{"formula": "Fe3Al4", "sg": "C2/m", "xc": "PBEsol", "E_form [eV/atom]": -0.33}
{"formula": "barium platinum antimonide (BaPt₂Sb₂)", "sg": "C2/m", "xc": "r2SCAN", "E_form [eV/atom]": -0.90}
{"formula": "CmPd₃", "sg": "Pm3̄m", "xc": "LDA", "remark": "not the ground state; doubtful: it includes the strain energy of another functional's geometry", "E_form [eV/atom]": -0.78}
{"formula": "Zr₂TiS₃Se₃", "sg": "Cm", "xc": "LDA", "remark": "doubtful: it includes the strain energy of another functional's geometry", "E_form [eV/atom]": -1.46}
{"formula": "RuCuAl", "sg": "F-43m", "xc": "LAK", "E_form [eV/atom]": 0.20}
{"formula": "Ta3NbCo2Si4", "sg": "C2", "xc": "PBEsol", "remark": "doubtful: it relaxed to a cell whose proportions differ from the given one's by over 8%", "E_form [eV/atom]": -0.73}
{"formula": "ordered Ta₀.₇₅Nb₀.₂₅Ni₂Cu", "sg": "Fmm2", "xc": "PBEsol", "E_form [eV/atom]": -0.23}
{"formula": "Ga₃Al₂B₃P₈", "sg": "P222", "xc": "PBEsol", "E_form [eV/atom]": -0.26}
{"formula": "Ru-Co compound Ru₅Co₃", "sg": "P3m1", "xc": "PET-OMat-S (machine-learned potential)", "E_form [eV/atom]": 0.10}
{"formula": "RbKCd2As2", "sg": "P-3m1", "xc": "mBEEF", "remark": "doubtful: it includes the strain energy of another functional's geometry", "E_form [eV/atom]": -0.51}
{"formula": "strontium technetium oxide (SrTcO₃)", "sg": "C2/m", "xc": "PBEsol", "E_form [eV/atom]": -2.15}
{"formula": "tungsten molybdenum vanadium selenide (WMoVSe₆)", "sg": "Cm", "xc": "r²SCAN+D3(BJ)", "E_form [eV/atom]": -0.72}
{"formula": "ordered Mg₄Ta₀.₅Nb₁.₅O₉", "sg": "P3", "xc": "PBEsol", "E_form [eV/atom]": -2.88}
{"formula": "CsSnSb", "sg": "C2/m", "xc": "BLYP", "remark": "doubtful: it includes the strain energy of another functional's geometry", "E_form [eV/atom]": -0.34}
{"formula": "yttrium scandium nitride (YScN₂)", "sg": "R3̄m", "xc": "r2SCAN", "E_form [eV/atom]": -2.03}
{"formula": "potassium tantalum oxide (KTaO₃)", "sg": "R3̄", "observed": "KTaO3 (perovskite, Pm-3m): formation enthalpy = -1408 kJ/mol, or -2.919 eV/atom (powder, calorimetry)", "xc": "r2SCAN", "E_form [eV/atom]": -2.88}